Simulation summary

HSE12 predicts that Co6CuAg (Pmm2, no. 25) has a V/N of 13.3 Å3/atom.

EAM (force field) predicts that TiPt8 (I4/mmm, no. 139) has a V/N of 15.2 Å3/atom. As measured, it has a volume of 14.96 Å³/atom (diffraction).

DFT (r2SCAN) gives Mn11FePt4Pd2Ni2 (I4mm, no. 107) (remark: doubtful: it relaxed to a cell whose proportions differ from the given one's by over 8%) a V/N of 14.4 Å3/atom.

DFT (PBEsol) predicts that Sc2Nb2Fe2SiGe3 (Cm, no. 8) has a V/N of 15.5 Å3/atom.

DFT (PBEsol) predicts that VMoSi2Ge2 (Aem2) has a V/N of 13.7 Å3/atom.

PET-OMAD-S (machine-learned potential) predicts that W2GeSi3 (P21/m, no. 11) has a V/N of 13.8 Å3/atom.

hybrid DFT (HSE06) gives BaCa3Mg4P4H4 (I4mm, no. 107) a V/N of 18.7 Å3/atom.

DFT (PBEsol) predicts that Sc4GeS3 (I4/mmm, no. 139) has a V/N of 17.9 Å3/atom.

DFT (PBEsol) predicts that CrWOs6 (P-3m1, no. 164) has a V/N of 13.8 Å3/atom.

DFT (r2SCAN) gives CdBe3Te4 (I-42m, no. 121) a V/N of 25.5 Å3/atom.

r2SCAN+D3(BJ) gives Nb9TeSe5 (Fmm2) a V/N of 19.8 Å3/atom.

DFT (PBEsol) gives ScCr2W3 (Cm, no. 8) a V/N of 14.7 Å3/atom.